We ran PBE+D3 on Al₂B₂N₃P [Pmm2] and found that its CBM effective mass is 0.43 m_0.
We ran LDA on KMgYN₂ [P4̄m2] (external pressure of 2 GPa) and found that its harmonic mean of the directional hole effective masses is 2.222 m_0.
When L12 Fe₃Pt [Pm3̄m] ((001) in-plane biaxial strain of +2%, no out-of-plane cell relaxation) is calculated with CHGNet 0.3.0 (machine-learned potential), the strain energy per atom is 3.590 meV per atom and the average in-plane stress (tensile positive) is 3.119 GPa.
We ran PBE on a sheet of Mg2H2O3 and found that its valence band maximum below the vacuum level is 3.84 eV.
When SiGeC2 [P-6m2] (-1.5% biaxial strain in the (10-10) plane) is calculated with GFN1-xTB (tight binding), the calculated minimum direct energy gap is 2.153 eV.
We ran r2SCAN on ordered Hg₀.₂Zn₀.₈S [R3m] and found that its CBM effective mass is 0.17 m_0.
When Ta₃Ni₃GeSi₂ [P6̄2m] (external pressure of 12 GPa) is calculated with CHGNet 0.3.0 (machine-learned potential), the mean atomic volume is 13.1 Å^3/atom.
When TiSnO₄ [Pnc2] ([010] axis strained uniaxially by -2.4%) is calculated with PBE, the mean atomic volume is 11.4 Å^3/atom.
We ran optB88-vdW on Ni₃Sn₂Sb₂ [C2/m] (+2.25% [010]/[100] shear strain) and found that its electronic DOS in a window of about ±0.2 eV centered on the Fermi energy is 0.428 states/eV per atom.
When ordered ZnS₀.₅Te₀.₅ [R3m] is calculated with r2SCAN (remark: without LO-TO splitting), the highest-frequency Γ mode without LO–TO splitting is 299 cm-1.
We ran MACE-MPA-0 (machine-learned potential) on MgZnO2 [P3m1] (P3m1 order with 33% unlike pairs) and found that its formation energy from the elements is -2.17 eV atom⁻¹.
When Hf3NbTi2N6 [C2/m] is calculated with r2SCAN, the density ρ is 10.37 g/cm³, the average nearest-neighbour interatomic distance is 2.179 angstrom, the cell parameter a is 9.870 angstrom, the b is 4.426 angstrom, the lattice parameter c is 6.249 angstrom and the lattice angle β of the conventional cell is 108.5 degrees.
We ran PBE+SOC on InAlPAs [Pmm2] and found that its calculated energy band gap is 1.07 eV.
We ran PBEsol on Ba₂MnMoO₆ [Fm3̄m] ((001) in-plane biaxial strain of +4.5%, no out-of-plane cell relaxation) and found that its maximum site-projected spin moment is 4.242 μB and its average in-plane stress (tensile positive) is 6.682 GPa. Experimentally, unstrained Ba2MnMoO6 (cubic rock-salt-ordered double perovskite, Fm-3m) has an ordered moment of 4.04 μB (powder, for Mn, neutron diffraction).
When ScInS₂Se [P2/m] is calculated with r2SCAN+rVV10 (remark: doubtful: the gap is so narrow that the bands may be inverted), the harmonic mean of the directional hole effective masses is 0.426 m_0.
We ran PBEsol on BaSn₂P₂ [I4/mmm] and found that its mean atomic volume is 27.3 Å^3/atom.